At the HSE06 with spin-orbit coupling level, beta-mercury sulfide shows a HSE06 band gap including spin-orbit coupling of 0.34 eV, a HSE06 valence-band split-off energy of 0.054 eV, a spin splitting at the top of the valence band with the HSE06 hybrid functional of 0.000 meV, a HSE06 linear spin-splitting constant α_VBM of 0.01 eV Å, a HSE06 Rashba fraction of the VBM spin texture of 0.00 % and a spin splitting at the bottom of the conduction band with the HSE06 hybrid functional of 0.000 meV. Experiment gives HgS (F-43m) an optical gap of 0.54 eV (film, absorption edge from transmission and reflection). At the HSE06 with spin-orbit coupling level, In4As3P (space group Pmm2) shows a HSE06 band gap including spin-orbit coupling of 0.54 eV, a HSE06 valence-band split-off energy of 0.330 eV, a spin splitting at the top of the valence band with the HSE06 hybrid functional of 0.000 meV, a HSE06 linear spin-splitting constant α_VBM of 0.01 eV Å, a HSE06 Rashba fraction of the VBM spin texture of 0.00 % and a spin splitting at the bottom of the conduction band with the HSE06 hybrid functional of 0.000 meV. According to HSE06 with spin-orbit coupling, Al4C2SeS (space group I-4) has a HSE06 band gap including spin-orbit coupling of 2.24 eV, a HSE06 valence-band split-off energy of 0.123 eV, a spin splitting at the top of the valence band with the HSE06 hybrid functional of 0.000 meV, a HSE06 linear spin-splitting constant α_VBM of 0.00 eV Å, a HSE06 Rashba fraction of the VBM spin texture of 0.00 % and a spin splitting at the bottom of the conduction band with the HSE06 hybrid functional of 0.000 meV. At the HSE06 with spin-orbit coupling level, ordered InSb0.75As0.25 (space group P-43m) shows a HSE06 band gap including spin-orbit coupling of 0.00 eV. According to HSE06 with spin-orbit coupling, ordered Ge0.125Si0.875 (space group P-43m) has a HSE06 band gap including spin-orbit coupling of 0.93 eV, a HSE06 valence-band split-off energy of 0.091 eV, a spin splitting at the top of the valence band with the HSE06 hybrid functional of 0.000 meV, a spin splitting at the bottom of the conduction band with the HSE06 hybrid functional of 0.000 meV, a HSE06 k-linear spin-splitting coefficient at the CBM of 0.00 eV Å and a Rashba-like share of the spin pattern at the bottom of the conduction band (HSE06 hybrid functional) of 0.00 %. At the HSE06 with spin-orbit coupling level, cinnabar mercury telluride shows a HSE06 band gap including spin-orbit coupling of 0.89 eV, a spin splitting at the top of the valence band with the HSE06 hybrid functional of 54 meV, a HSE06 linear spin-splitting constant α_VBM of 0.68 eV Å, a HSE06 Rashba fraction of the VBM spin texture of 0.00 %, a uniaxial share of the spin texture around the valence band maximum, calculated with HSE06 of 41 % and an overall proportion of VBM spin polarization along one axis from HSE06 of 41 %. As measured, HgTe (phase not stated) has a band gap of 0.0 eV (zero-gap material). At the HSE06 with spin-orbit coupling level, Ge4SiSe6 (space group Cc) shows a HSE06 band gap including spin-orbit coupling of 1.59 eV, a spin splitting at the top of the valence band with the HSE06 hybrid functional of 70 meV, a spin splitting at the bottom of the conduction band with the HSE06 hybrid functional of 73 meV, a valley splitting Δv of the valence band edge at the HSE06 level of 0.000 meV and an Eg^dir − Eg (HSE06+SOC) of 0.16 eV. At the HSE06 with spin-orbit coupling level, CdBe4Te5 (space group I-4) shows a HSE06 band gap including spin-orbit coupling of 2.43 eV, a HSE06 valence-band split-off energy of 0.997 eV, a spin splitting at the top of the valence band with the HSE06 hybrid functional of 0.000 meV, a HSE06 linear spin-splitting constant α_VBM of 0.14 eV Å, a HSE06 Rashba fraction of the VBM spin texture of 0.00 % and a uniaxial share of the spin texture around the valence band maximum, calculated with HSE06 of 53 %.